Simulation summary

Compound, Symmetry, Theory, Atomic volume [Å3/atom], measured
L21 Cu2GaSc, -, r2SCAN, 14, volume = 14.59 Å³/atom (diffraction)
IrO2, Pbcn, r2SCAN, 10, IrO2 (P42/mnm): volume = 10.68 Å³/atom (diffraction)
Bi2CdSr, I4/mmm, r2SCAN+rVV10, 31, -
KMgNaO4Ti, I-4, r2SCAN, 15, -
O3PbPo, R3m, r2SCAN, 18, -
BaCl2O4, Imm2, r2SCAN, 19, -
AgLuS2, I4_1md, r2SCAN+rVV10, 21, -
OS7Ti4, P2_1/m, r2SCAN, 20, -
AlLiS6Si2, Fdd2, r2SCAN, 22, -
Cs2HfSe3, Cmcm, r2SCAN+rVV10, 36, -
Pt2Sn2Sr, C2/m, r2SCAN, 24, -
KTe3Tl, Imm2, r2SCAN+rVV10, 35, -
CN3Nb2Ti2, R-3m, r2SCAN, 10, -
Hg6TlTm, P-6m2, r2SCAN, 25, -
B10C2KNa, P4/nmm, r2SCAN, 10, -
AuBi5Na4, P4/mmm, r2SCAN+rVV10, 27, -
CaIn5Mg4, P4/m, r2SCAN, 24, -
Tl2PtS2, Cmc21, r2SCAN+rVV10, 24, -
ordered Sn0.5Ge0.5O2, Cmmm, HSE06, 11, -
CO3Sr, R3m, r2SCAN, 13, CO3Sr (Pnma): volume = 12.76 Å³/atom (diffraction)
RuAs, Pnma, r2SCAN, 15, -
SrPdBi, Pnma, r2SCAN+rVV10, 26, -
chalcopyrite BeSnAs2, I-42d, r2SCAN, 22, -
BaF6Pd, R-3, r2SCAN, 14, -